Simulation summary

compound; space group; system; functional; remark; result; experiment
trigonal In3 Ni2; P3̄m1; -; r²SCAN; doubtful: it includes the strain energy of another functional's geometry; formation energy -0.23 eV/atom; formation enthalpy = -103.6 kJ/mol (298.15 K, experimental value quoted from Schmid)
hexagonal Ga1 Hf1 Li1(112̄0) surface; P6̄m2; slab thickness = 11.0 Å; GGA-PBE; -; "mean distance to the closest neighbouring atom 2.647 Å; film thickness (nucleus to nucleus) 9.883 Å; smallest interatomic separation 2.460 Å"; -
tetragonal Cl2 Cs1 I1 Sr1; P4mm; -; GGA-PBE; -; "ρ_calc 3.185 g/cm3; mean distance to the closest neighbouring atom 3.107 Å; lattice parameter a 5.705 Å; lattice parameter c 6.703 Å; average distance from Cl to its 2 nearest neighbors 2.869 Å; average distance from I to its 2 nearest neighbors 3.351 Å"; -
zinc-blende Si₀.₅Ge₀.₅; -; Sb incorporated on the Ge sublattice, 1/16 substitution; GGA-PBE; -; substitutional energy 1.13 eV; -
orthorhombic Mg3 S1 Se1 Te1; Imm2; -; r²SCAN; -; computed bandgap 2.55 eV; -
rhombohedral ordered Cd₀.₅Zn₀.₅O(112̄0) surface; R3m; slab thickness = 6.9 Å; GGA-PBEsol; -; surface energy per unit area 0.91 J/m²; -
orthorhombic ordered NiGe₀.₅Si₀.₅(0 1 0) surface; Pmn2₁; slab thickness = 16.0 Å; GGA-PBE; -; work function Φ 4.64 eV; -
trigonal Al1 C2 Nb2 Ti1; P3m1; neutral Nb monovacancy (site 1 of 4), supercell size: 48 atoms, reference: pure elements; PET-MAD-S 1.6 (machine-learned potential); -; formation energy 3.81 eV; -
rhombohedral Mg1 Sn1 Te4 Ti1; R3m; two-dimensional crystal, 2 layers thick; rVV10; doubtful; work function Φ 5.01 eV; -
orthorhombic C3 Ge2 Si3; Fmm2; -; LDA; -; volume 13.1 Å³/atom; -
orthorhombic O8 Ti1 V3(0 1 0) surface; Immm; slab thickness = 9.7 Å; GGA-PBE; -; "D(E) averaged from about 0.2 eV below to about 0.2 eV above EF 0.303 states/eV per atom; spin polarization near EF 98.37 %; highest spin moment of any atom 1.320 Bohr magnetons"; -
MgCdZnO3; P3m1; (11-20) surface, 8.3 Å film; GGA-PBEsol; -; "mean distance to the closest neighbouring atom 1.960 Å; film thickness (nucleus to nucleus) 7.205 Å; smallest interatomic separation 1.842 Å"; -
tetragonal Bi1 O8 V2 Y1; I4̄m2; -; AM05; -; volume 13.8 Å³/atom; -
tetragonal lithium thiogallate(1 1 0) surface; I4̄2d; slab thickness = 4.0 Å; HSE06@PBE; -; computed bandgap 4.10 eV; bulk LiGaS2 (orthorhombic Pna21): band gap = 4.15 eV (single crystal, optical absorption)
cubic magnesium orthosilicate; Fd3̄m; -; GGA-PBE; -; "shear modulus (VRH average) 113.0 GPa; E_VRH 276.2 GPa; elastic stiffness c11 301.5 GPa; elastic stiffness c12 97.96 GPa; elastic stiffness c44 121.1 GPa"; "shear modulus = 119 GPa (ringwoodite, anhydrous), C11 = 327 GPa (γ, ringwoodite, spinel, 298 K), C12 = 112 GPa (single crystal, Brillouin scattering), C44 = 126 GPa (γ, ringwoodite, spinel, 298 K); Mg2SiO4 (Pnma): Young's modulus = 198 GPa (296 K, from the bulk modulus and Poisson's ratio measured by Chung)"
orthorhombic ordered Si₀.₇₅Ge₀.₂₅(0 1 0) surface; Imm2; H-capped slab of thickness 12.9 Å; HSE06@PBE; -; computed minimum direct energy gap 1.357 eV; -
Ga2Al3P2As3; R3m; (11-20) surface, 5.9 Å film; GGA-PBE; doubtful: it includes the strain energy of another functional's geometry; surface energy per unit area 0.76 J/m²; -
alpha-quartz silica(0001) surface; -; slab thickness = 16.3 Å; HSE06@PBE; -; computed bandgap 5.76 eV; bulk SiO2 (quartz, P3121): band gap = 9.0 eV (approximate)
PdNiSi2; Pmmn; -; r²SCAN; -; volume 12.9 Å³/atom; -
tetragonal ordered CdS₀.₅Se₀.₅(1 1 0) surface; P4/mmm; slab thickness = 5.5 Å; PET-MAD-S 1.6 (machine-learned potential); -; surface energy per unit area 0.28 J/m²; -
orthorhombic Nb1 P2 V1; Imm2; -; GGA-PBE; -; volume 14.7 Å³/atom; -
monoclinic Ni3 Sb2 Sn2(0 0 1) surface; C2/m; slab thickness = 5.1 Å; GGA-PBEsol; -; D(E) averaged from about 0.2 eV below to about 0.2 eV above EF 0.571 states/eV per atom; -
trigonal Pb3 S1 Se1 Te1(112̄0) surface; P3m1; slab thickness = 4.3 Å; r²SCAN; -; electron affinity (EA) 3.15 eV; -
Ga1 Sb3 Se4 Te2; -; neutral Sb monovacancy (site 1 of 3) in a sheet, periodic cell with 20 atoms; LDA; doubtful; work function Φ 5.29 eV; -
Zr2TiN3; P-3m1; (10-10) surface, 8.2 Å film; GGA-PBEsol; -; work function Φ 3.68 eV; -
orthorhombic titanium monosilicide(1 0 0) surface; Cmmm; slab thickness = 7.2 Å; GGA-PBE; -; D(E) averaged from about 0.2 eV below to about 0.2 eV above EF 0.686 states/eV per atom; -
hexagonal Mo1 N2 V1(112̄0) surface; P6₃/mmc; slab thickness = 6.9 Å; LDA; -; D(E) averaged from about 0.2 eV below to about 0.2 eV above EF 0.611 states/eV per atom; -
monoclinic Ge1 Sb2 Se2 Te2; Cm; two-dimensional crystal, 1-layer-thick film; HSE; -; computed bandgap 0.58 eV; -
trigonal BaSi2; P-3m1; (11-20) surface, 6.1 Å film; r²SCAN; -; D(E) averaged from about 0.2 eV below to about 0.2 eV above EF 0.538 states/eV per atom; -
monoclinic magnesium metasilicate(0 0 1) surface; C2/m; slab thickness = 22.1 Å; LDA; -; electron affinity (EA) 3.55 eV; -
GaAlNAs; R3m; (11-20) surface, 7.1 Å film; r²SCAN+rVV10; -; electron affinity (EA) 4.03 eV; -
Pd1 Zn1 Zr2; -; (110)-oriented film, ~10 Å thick, outermost Pd replaced by Pt; GGA-PBEsol; -; work function Φ 4.35 eV; -